Within LDA, orthorhombic Co5Ta3 (Cmmm, no. 65) is found to have an electronic DOS in a window of about ±0.2 eV centered on the Fermi energy of 0.924 states/eV per atom.
Within PBEsol, cubic tantalum trioxide (Pm-3m, no. 221) is found to have an electronic DOS in a window of about ±0.4 eV centered on the Fermi energy of 0.721 states/eV per atom.
Within WC, hexagonal GaMgHf4N2 (P-6m2, no. 187) (remark: doubtful: it includes the strain energy of another functional's geometry) is found to have a ΔE_f of -1.20 eV atom⁻¹.
Within HSE06, Hg5BeS3Se3 (P3m1) is found to have a calculated energy band gap of 0.25 eV.
Within MS-B86bl, TaPtSe4 (C2/c) (remark: doubtful: the cell's symmetry or starting geometry may have kept it from a lower structure) is found to have an electronic DOS in a window of about ±0.4 eV centered on the Fermi energy of 0.462 states/eV per atom.
Within PBEsol+DMFT, Heusler Co2MnSi (+2% biaxial strain in the (111) plane, other dimensions held) is found to have a highest long-lived on-site d-electron moment in the paramagnetic (PM) phase of 3.358 μB and a highest instantaneous on-site magnetic moment of the d electrons of 3.547 μB.
Within DD-PBE0, zircon-type lutetium vanadate (+0.5% uniaxial strain along [110]) is found to have a calculated energy band gap of 4.94 eV. Experiment gives unstrained LuVO4 (I41/amd) a band gap of 3.79 eV (normal-incidence reflectance maximum).
Within r2SCAN, cubic Al3Co8Fe4Si (Pm-3m, no. 221) is found to have a volumetric mass density of 7.435 g/cm³, an average nearest-neighbor distance ⟨d_NN⟩ of 2.426 Å, an a of 5.641 Å and an average distance from the Al site to its 8 nearest neighbors of 2.454 Å.
Within HSE06, trigonal Sn6SSeTe4 (P-3m1, no. 164) is found to have a calculated energy band gap of 0.00 eV.
Within r2SCAN, cubic GaHgIr2 (Pm-3m, no. 221) (remark: doubtful: two programs disagree under PBEsol) is found to have a relative energy E_rel (reference: Fm-3m ordering) of -108.1 meV per atom.
Within r2SCAN, hexagonal Ga2GeN (P63/mmc, no. 194) (at 6 GPa) is found to have an a of 3.113 Å, a cell length c of 12.58 Å, a volumetric mass density of 7.108 g/cm³, an average nearest-neighbor distance ⟨d_NN⟩ of 2.282 Å, a minimum first-shell distance around N of 2.159 Å and a longest center-to-vertex distance in the N coordination polyhedron of 2.159 Å.
InGa7Se5S3 (P3m1) was studied in HSE06+D3, where its calculated E_g^dir equals 1.946 eV.
Within DSH, trigonal Li2TeCl6 (P-31m, no. 162) (+4.5% uniaxial strain along [1-100]) is found to have a calculated E_g^dir of 4.460 eV.
Within HSE06+D3(BJ), AuSi6F5 (Cmcm) is found to have an electron effective mass m* of 0.99 mₑ.
Within r2SCAN, cubic MoK3Se4 (I-43m, no. 217) is found to have a mean atomic volume of 31.8 Å³ per atom.
tetragonal FeRu2Hf3 (P4/mmm, no. 123) (at 12 GPa) was studied in r2SCAN, where its net magnetization equals 0.04 μ_B/atom.
rhombohedral Ta5Si2C7 (R3m, no. 160) (on the lattice of Ge5Si2C7) was studied in r²SCAN+rVV10, where its average nearest-neighbor distance ⟨d_NN⟩ equals 1.889 Å and its d_avg (Ta site to first-shell neighbours) equals 2.718 Å.
Within PBEsol, monoclinic Sn2CuYS4 (P2/m, no. 10) is found to have a mean atomic volume of 21.2 Å³ per atom.
Within PBEsol, tetragonal Zn5Pd4 (I4/mmm, no. 139) is found to have an electronic DOS in a window of about ±0.2 eV centered on the Fermi energy of 0.353 states/eV per atom.
Within HSE06, tetragonal Sn4Ni8CaSr (I422, no. 97) (+2.4% biaxial strain in the (110) plane) is found to have an electronic DOS in a window of about ±0.4 eV centered on the Fermi energy of 0.412 states/eV per atom.
orthorhombic NiCo (Pmma, no. 51) (at 20 GPa) was studied in EAM (force field), where its bulk modulus B_0 equals 250 GPa.
Within PBEsol, triclinic Ta6NbZr3Si8 (P1, no. 1) is found to have an electronic DOS in a window of about ±0.4 eV centered on the Fermi energy of 0.420 states/eV per atom.
monoclinic Li2Ca5 (C2/c, no. 15) was studied in MACE-MPA-0 (machine-learned potential) (remark: doubtful), where its mean atomic volume equals 36.8 Å³ per atom.
Within BEEF-vdW, tetragonal AgHfGe2 (P4/nmm, no. 129) is found to have an electronic DOS in a window of about ±0.2 eV centered on the Fermi energy of 0.413 states/eV per atom.